Benchmark for GeAs2 (Pbam)

Band gap: calculated: HSE 1.30 eV; HSE06+D3 1.03 eV; rVV10 0.37 eV; HSE06+D3(BJ) 1.03 eV; rev-vdW-DF2 0.44 eV; r²SCAN+D3(BJ) 0.75 eV; vdW-DF-cx 0.47 eV; r²SCAN+rVV10 0.94 eV; DFT-LDA 0.40 eV; TM 0.76 eV; AK13 1.17 eV; r²SCAN 1.15 eV; r²SCAN+D3(BJ)-ATM 0.96 eV; r²SCAN+D4 1.01 eV | lab: 1.06 eV